## Nb3As2Te2 (space group R3m)
optB86b-vdW results
volume: 21.3 Å³/atom

## HfNb3O6 (space group R-3)
r2SCAN results
volume: 14.0 Å³/atom

## MnRhO4 (space group P2_1/c)
r²SCAN+U results
volume: 9.8 Å³/atom

## Gd3InO6 (space group R-3)
r2SCAN results
volume: 15.1 Å³/atom

## MgB4 (space group Pnma)
HSE06 results
volume: 8.8 Å³/atom
measured: volume 9.04 Å³/atom (diffraction)

## LiNbO3 (space group Pna2_1)
HSE06 results
volume: 10.8 Å³/atom
measured: LiNbO3 (R3c): volume 10.62 Å³/atom (293 K, diffraction)

## PtGeS (space group Pmn2_1)
r²SCAN+rVV10 results
volume: 17.5 Å³/atom

## Mg3BeSe4 (space group I-42m)
HSE06 results
volume: 23.8 Å³/atom